When the (110) surface of Sc3Zn2Ga in P4/mmm (4.7 Å film) is calculated with vdW-DF3-opt1, the density of states N(E) averaged over approximately E$_{F}$ ± 0.2 eV is 1.373 states/eV per atom.
We ran GGA-PBEsol on a (110) slab of Co-Ag-Cu compound CoAgCu$_{4}$ in P4mm (thickness t = 3.7 Å) and found that its surface energy γ is 1.7 J/m2.
We ran HSE on a Ti substitutional (TiCr) (14-fold site) in A15 Cr (substituted fraction x = 1/32) and found that its substitution energy E$_{sub}$ is 0.3 eV.
When a (110) slab of Ta-Au-Cu compound TaAu$_{2}$Cu in P4mm (thickness t = 6.1 Å) is calculated with MS-PBEl, the vacuum work function is 4.5 eV.
We ran r²SCAN on neutral antisite W on the Hf sublattice (WHf) in Hf$_{2}$WIrO$_{8}$ (hafnium tungsten iridium oxide) in Cmmm (simulation box of 24 atoms) and found that its average outward displacement of the defect's nearest neighbors is -0.057 Å and its greatest distance moved by any host atom is 0.072 Å.
We ran GGA-PBEsol on CdSnAsSb in Cc (remark: without LO-TO splitting) and found that its highest-frequency Γ mode without LO–TO splitting is 214 cm-1.
When ReSSe in I$\bar{4}$m2 is calculated with Hartree-Fock, the computed largest gap near E$_{F}$ is 6.473 eV and the computed ε(lowest unoccupied) − ε(highest occupied) is 6.473 eV. Experiment gives ReSSe (alloy, P-1) an optical gap of 1.39 eV (exciton peak in optical absorption).
We ran GGA-PBEsol on K$_{2}$PdTe$_{2}$ (potassium palladium telluride) in Immm (remark: doubtful) and found that its hole effective mass m$_{h}$* harmonically averaged over directions is 0.455 m0.
When a (010) slab of HgZnS$_{2}$ (mercury zinc sulfide) in Pna2$_{1}$ (thickness t = 7.9 Å) is calculated with GGA-PBEsol, the surface energy γ is 0.3 J/m2.
We ran MACE-MPA-0 (machine-learned potential) on a Cu substitutional on Zn (CuZn) (4-fold site) in LaZn$_{3}$N$_{3}$ (lanthanum zinc nitride) in P6$_{3}$/mmc (substituted fraction x = 1/18) and found that its substitution energy E$_{sub}$ is 0.8 eV.
When BaIr2In5 in Immm is calculated with GGA-PBEsol (remark: without LO-TO splitting), the highest-frequency Γ mode without LO–TO splitting is 239 cm-1.
When a Sn substitutional on In (SnIn) in Hf-Pd-In compound Hf$_{6}$PdIn$_{2}$ in P$\bar{6}$2m (substituted fraction x = 1/6) is calculated with GGA-PBEsol, the density of states N(E) averaged over approximately E$_{F}$ ± 0.4 eV is 0.921 states/eV per atom.
When Cd$_{9}$Al$_{2}$Zn$_{13}$O$_{24}$ (cadmium aluminum zinc oxide) in P3 (well-separated dopants) is calculated with PET-OMat-S (machine-learned potential) (remark: doubtful: the cells may differ in a second way, such as a distortion that only some of them made, so their differences needn't come from the stated change), the pair binding energy (negative = bound) is 0.731 eV.
We ran GGA-PBEsol on a Sr substitutional on Ba (SrBa) in Ba-Zn-Al compound Ba$_{2}$ZnAl$_{7}$ in P$\bar{4}$m2 (substituted fraction x = 1/8) and found that its density of states N(E) averaged over approximately E$_{F}$ ± 0.4 eV is 0.297 states/eV per atom.
When a Br substitutional on Se (BrSe) (site 3 of 5) in Ge$_{8}$SSe$_{7}$ in Pm (substituted fraction x = 1/14) is calculated with vdW-DF3-opt2, the substitution energy E$_{sub}$ is 0.3 eV.
We ran rev-vdW-DF2 on LaNbMnGe$_{2}$ (lanthanum niobium manganese germanide) in I$\bar{4}$m2 and found that its net spin moment is 0.4 μB/atom.
When a (100) slab of Ru$_{2}$AlP (ruthenium aluminum phosphide) in Cmcm (thickness t = 7.7 Å) is calculated with HSE, the computed E$_{gap}$ is 0.0 eV.
We ran HSE on a Sc substitutional on Zr (ScZr) (next to 3 S and 3 Se) in a sheet of Zr$_{2}$TiS$_{3}$Se$_{3}$ (substituted fraction x = 1/6) (remark: doubtful: it includes the strain energy of another functional's geometry) and found that its substitution energy E$_{sub}$ is 0.6 eV.
We ran MS1 on a (0001) slab of Ca-Pt-Pd compound Ca$_{4}$Pt$_{2}$Pd in R$\bar{3}$m (thickness t = 7.9 Å) and found that its density of states N(E) averaged over approximately E$_{F}$ ± 0.2 eV is 0.359 states/eV per atom.
When a (11$\bar{2}$0) slab of Sr-Au-Bi compound SrAuBi in P$\bar{6}$m2 (thickness t = 14.3 Å) is calculated with r²SCAN, the vacuum work function is 3.4 eV.
When a Zn substitutional on Al (ZnAl) (site 3 of 4) in Al$_{2}$PAs in R3 (substituted fraction x = 1/16) is calculated with HSE, the computed largest gap near E$_{F}$ is 1.198 eV and the computed ε(lowest unoccupied) − ε(highest occupied) is 0.000 eV.
We ran GGA-PBEsol on a (100) slab of tetragonal YOCl (thickness t = 9.7 Å) and found that its surface energy γ is 0.8 J/m2.
When a neutral missing Al atom (VAl) in Hf-Au-Al compound Hf$_{3}$Au$_{2}$Al in Fd$\bar{3}$m (24 atoms per supercell, pure elements as reference) is calculated with SCAN+rVV10, the E$_{form}$ is 2.7 eV.
When Sb substituting for Si in Cu2HgSiS3Te in Cm (1 in 4) is calculated with GGA-PBEsol, the substitution energy E$_{sub}$ is 1.7 eV.